{"formula": "Ti5O8", "sg": "R3", "xc": "r2SCAN+U", "formation enthalpy [eV/atom]": -3.2}
{"formula": "IrMgBa2O6", "sg": "Fm-3m", "xc": "r2SCAN", "formation enthalpy [eV/atom]": -2.3}
{"formula": "BiAl2O5", "sg": "P4/mmm", "xc": "r2SCAN+rVV10", "formation enthalpy [eV/atom]": -2.3}
{"formula": "CuZn", "sg": "P213", "xc": "r2SCAN", "formation enthalpy [eV/atom]": 0.0, "observed": "CuZn (Pm-3m): formation enthalpy -23.9 kJ/mol"}